HSE gives RhGe2 (space group Fm-3m, no. 225) a ΔEf of -0.41 eV per atom.
r²SCAN predicts that Ni2PtSi4 (space group R-3m, no. 166) (pressure: 6 GPa) has a volume per atom of 13.1 Å³ per atom.
r2SCAN+SOC gives Cu3In (space group P-6m2, no. 187) (remark: doubtful) a D(E) averaged from about 0.2 eV below to about 0.2 eV above EF of 0.249 states/eV per atom.
MACE-MPA-0 (machine-learned potential) gives BeRbAs (space group P-6m2, no. 187) (remark: without LO-TO splitting) a highest optical phonon frequency at Γ of 489 1/cm.
vdW-DF3-opt1 predicts that laitakarite (Bi4Se3) (space group R-3m, no. 166) (+3% equibiaxial strain in (0001)) has a volume per atom of 30.6 Å³ per atom. Experimentally, unstrained Bi4Se3 (R-3m) has a volume of 30.08 Å³/atom (diffraction).
MACE-MPA-0 (machine-learned potential) gives Co2YGe2 (space group I4/mmm, no. 139) (+1.5% equibiaxial strain in (001)) a min. optical phonon freq. at Γ (imag. as negative) of 101.3 1/cm.
r²SCAN gives Ru3NbTaZr (space group P4mm, no. 99) a ΔEf of -0.43 eV per atom.
GGA-PBEsol gives NaK3S2 (space group P-4m2, no. 115) an arithmetic mean of the Voigt and Reuss shear moduli of 8.67 GPa, an isotropic Young's modulus in the Voigt–Reuss–Hill (VRH) scheme of 22.95 GPa, an elastic tensor component C11 of 33.99 GPa, an elastic tensor component C12 of 18.67 GPa and an elastic tensor component C13 of 12.79 GPa.